Computed values

* cubic MgTe [F-43m, cubic]: HSE06 theoretical band gap 3.26 eV [experiment: band gap 3.4 eV (zincblende, direct, low temperature)]
* orthorhombic In6P5Sb [C222, orthorhombic]: HSE06 theoretical band gap 0.94 eV [experiment: In6P5Sb (alloy, F-43m): band gap 1.03 eV (film, 10 K, fit to optical absorption spectrum)]
* WMoCuAl9 [P312]: HSE06 theoretical band gap 0.00 eV
* orthorhombic ordered Ti3Te0.5Se1.5 [Amm2, orthorhombic]: HSE06 theoretical band gap 0.00 eV